Calculated properties

Within DFT-PBE, Sc3Ta3Al2N2 in Amm2, no. 38 (remark: doubtful: it includes the strain energy of another functional's geometry) is found to have a formation energy of -0.8 eV/atom.
Pb3ZrTi2O9 in Pm, no. 6 was studied in DFT (LDA) (remark: doubtful: it includes the strain energy of another functional's geometry), where its formation energy equals -2.7 eV/atom.
TiS3 in P21/m (+1.5% biaxial strain in the (001) plane) was studied in GFN1-xTB (tight binding), where its harmonic mean of the directional hole effective masses equals 1.225 mₑ. Measurements on unstrained TiS3 (P21/m) find a hole mass of 0.95 m_e (along b, nano-ARPES).
Within HSE06@PBE, Na2Li2OTe in R-3m, no. 166 is found to have a theoretical lowest direct band-gap energy E_dir of 1.333 eV.
HfAuAl in F-43m, no. 216 was studied in DFT-r2SCAN, where its lowest zone-center optical phonon frequency (negative if imaginary) equals 163.2 cm⁻¹.
Within DFT-PBE, InGaScAlS6 in Cm, no. 8 is found to have a formation energy of -0.9 eV/atom.
Within DFT-r2SCAN, WOsP4 in Cm is found to have a density of states within about 0.2 eV of the Fermi energy of 0.144 states/eV per atom.
Within DFT-PBE, CaCdSnH2 in P3m1, no. 156 (on the lattice of SrCdSnH2) is found to have a theoretical VBM–CBM gap of 0.0 eV.
delta-WN in P-6m2, no. 187 (-1% biaxial strain in the (0001) plane) was studied in PET-MAD-S 1.6 (machine-learned potential), where its lowest zone-center optical phonon frequency (negative if imaginary) equals 402.5 cm⁻¹.
ScHF in F-43m was studied in DFT-PBE, where its stiffness matrix element C44 equals 30.18 GPa, its Poisson's ratio (Voigt–Reuss–Hill average) equals 0.348, its polycrystalline P-wave velocity equals 6.518 km s⁻¹, its shear sound speed (polycrystalline) equals 3.144 km s⁻¹ and its elastic Debye temperature θD equals 472.9 K.
TlAlSb2 in P-4m2, no. 115 was studied in DFT-PBE, where its lowest zone-center optical phonon frequency (negative if imaginary) equals 35.42 cm⁻¹.
Within WC, ScNbO4 in P-4m2, no. 115 (remark: doubtful) is found to have an effective mass of electrons of 0.59 mₑ.
Within DFT-PBEsol, Au2CuInSn4 in P2/m, no. 10 (+2.25% uniaxial strain along [100], other dimensions held) is found to have a density of states within about 0.2 eV of the Fermi energy of 0.432 states/eV per atom, a strain energy of 3.535 meV/atom and a σ (uniaxial, tension positive) of 2.363 GPa.
Within GFN1-xTB (tight binding), B3NP2 in P3m1, no. 156 (+1.5% uniaxial strain along [11-20], other dimensions held) is found to have a theoretical VBM–CBM gap of 0.2 eV.
LiAu7O4 in C2/m, no. 12 was studied in mBJ, where its effective mass of electrons equals 1.17 mₑ.
Within PET-OMat-S (machine-learned potential), HfTa4W2C7 in R3m, no. 160 (+0.75% biaxial strain in the (0001) plane) is found to have a volume per atom of 11 A^3/atom.